Calculated properties

[r2SCAN] D88 Ti5Si3: zero-point lattice expansion ΔV/V = 0.50 % of volume, V(300 K) = 15.47 A^3/atom, density ρ at room temperature = 4.34 g/cm³, bulk modulus K_0 in the static approximation = 146 GPa, bulk modulus of elasticity at 0 K = 144 GPa, bulk modulus of elasticity at room temperature = 142 GPa [experiment: volume = 15.57 Å³/atom (diffraction), density = 4.32 g/cm³ (hexagonal, X-ray density), bulk modulus = 140 GPa (single crystal, Hill average of elastic constants measured by resonance)]